Calculated properties

formula	symmetry	case	method	remark	result	measured
ordered NiGe₀.₅Si₀.₅	Pmn2₁, orthorhombic	[100] axis strained uniaxially by +1%	PET-OMAD-S (machine-learned potential)	-	strain energy E_s 0.199 meV per atom; axial stress under uniaxial loading (tensile positive) 0.531 GPa	-
B2 HfCo	-	-	SCAN	-	average volume per atom 15.6 Å³/atom	volume = 15.84 Å³/atom (diffraction)
HfGeO₄ (hafnium germanate)	P2/c, monoclinic	-	DFT (PBEsol)	-	formation energy from the elements -2.62 eV/atom	-
Zr₂TiSiO₈	I4̄m2, tetragonal	-	DFT (PBEsol)	-	formation energy from the elements -3.24 eV/atom	-
CoAl	P213	-	DFT (PBE)	-	largest atomic spin magnetic moment 0.000 μ_B	-
intermetallic Pt₃Au	Pm3̄m, cubic	-	PBEsol+SOC	-	density of states within about 0.2 eV of the Fermi energy 0.981 states/eV per atom; ⟨v_F⟩ 3.882 10⁵ m/s	-
Mg₂SiGeO₆	R3, rhombohedral	-	DFT (r2SCAN)	-	calculated E_g^dir 4.187 eV	-
WMoRuCo	Pmmm	-	DFT (PBE)	-	formation energy from the elements 0.05 eV/atom	-
MgS (magnesium sulphide)	P6₃mc, hexagonal	-	DFT (PBEsol)	without LO-TO splitting	top zone-centre optical mode 414 1/cm	MgS (Fm-3m): highest zone-centre phonon = 240 cm⁻¹ (infrared spectroscopy)
α-aluminium sulphide	P6₁, hexagonal	biaxial ε_∥ = -1%, (0001) plane	DFT (PBE)	-	average volume per atom 21.7 Å³/atom	-
Ca2Si2Se3Te3	Cm	on the lattice of Ca2Ge2Se3Te3	DFT (PBEsol)	-	density of states within about 0.2 eV of the Fermi energy 0.237 states/eV per atom	-
TaIrO₄ (tantalum iridium oxide)	P2₁/c, monoclinic	-	RPBE	doubtful: the gap is so narrow that the bands may be inverted	effective mass of electrons 0.85 m0	-
double perovskite Bi₂CrFeO₆	-	-	MACE-MPA-0 (machine-learned potential)	not the ground state	average volume per atom 12.8 Å³/atom	-
Zn₂AsBr	P2, monoclinic	biaxial ε_∥ = -1.6%, (001) plane	PBE+D3(BJ)	doubtful: the gap is so narrow that the bands may be inverted	effective mass of electrons 0.39 m0	-
MgGePBi	R3m, rhombohedral	at a pressure of 8 GPa	DFT (PBE)	-	average volume per atom 22.8 Å³/atom	-
OsRu3Sb8	C2/m	-	DFT (PBEsol)	-	density 9.632 g cm⁻³; mean nearest-neighbour distance 2.619 Å; unit cell dimension a 11.91 Å; b-axis length 6.367 Å; lattice constant c 6.672 Å; angle β between the conventional lattice vectors a and c 90.03 degrees	-
WC-type molybdenum monophosphide	-	biaxial ε_∥ = +2%, (0001) plane	DFT (PBEsol)	-	average volume per atom 14.5 Å³/atom	unstrained MoP (P-6m2): volume = 14.35 Å³/atom (diffraction)
CoNiB	Fmmm	-1.2% biaxial strain in the (100) plane	DFT (PBEsol)	-	average volume per atom 8.3 Å³/atom	-
RbAgCuBr4	P4/nmm	-	DFT (r2SCAN)	-	density 3.902 g cm⁻³; mean nearest-neighbour distance 2.689 Å; unit cell dimension a 7.246 Å; lattice constant c 9.344 Å	-
MgSnO₃ (magnesium metastannate)	R32, rhombohedral	lattice fixed to that of CdSnO₃	SevenNet-l3i5 (machine-learned potential)	-	bulk elastic modulus 73 GPa	-
cubic zirconium oxide	-	-	GW (G0W0 from PBE)	-	calculated energy gap 4.66 eV	band gap = 5.8 eV (cubic fluorite, indirect)
Cu3Au-type MnNi₃	-	-	MEAM (force field)	-	average volume per atom 11.3 Å³/atom	volume = 11.60 Å³/atom (diffraction)
diamond cubic elemental tin	-	at a pressure of 1 GPa	PBEsol+SOC	-	density of states within about 0.2 eV of the Fermi energy 0.074 states/eV per atom	-
SnSi2O6	C222	on the lattice of GeSi2O6	HSE06@PBE	-	calculated E_g^dir 5.134 eV	-
Ba₄InNbO₈ (barium indium niobium oxide)	C2/m, monoclinic	at a pressure of 3 GPa	DFT (PBE)	doubtful	orientationally averaged effective hole mass (harmonic average) 1.753 m0	-
intermetallic Sc₂Fe₃In₉	Ama2, orthorhombic	-	DFT (PBE)	-	largest atomic spin magnetic moment 2.090 μ_B	-
Mg3ZnO4	P4/mmm	-	DFT (PBEsol)	-	transverse elastic wave velocity in the polycrystal 4.961 km/s; Θ_D (elastic) 773.8 K	-
cubic antiperovskite Sr₃PbO	-	-	SevenNet-l3i5 (machine-learned potential)	-	formation energy from the elements -1.45 eV/atom	-
GaAl3O6	R32	-	DFT (PBEsol)	-	average volume per atom 8.9 Å³/atom	-
Ca₆PSbCl₆	P4/mmm, tetragonal	-	DFT (PBE)	-	formation energy from the elements -1.96 eV/atom	-
CaLaAlO₄ (calcium lanthanum aluminum oxide)	I4mm, tetragonal	-	SevenNet-0 (machine-learned potential)	-	G_VRH 76.17 GPa; Young's modulus (Voigt–Reuss–Hill average) 194.7 GPa; elastic stiffness constant C11 236.8 GPa; elastic stiffness constant C12 83.74 GPa; elastic stiffness constant C13 113.8 GPa; elastic stiffness constant C33 218.8 GPa	-
312 MAX phase Ti₃C₂Ge	-	-	DFT (PBEsol)	-	average volume per atom 12.0 Å³/atom	-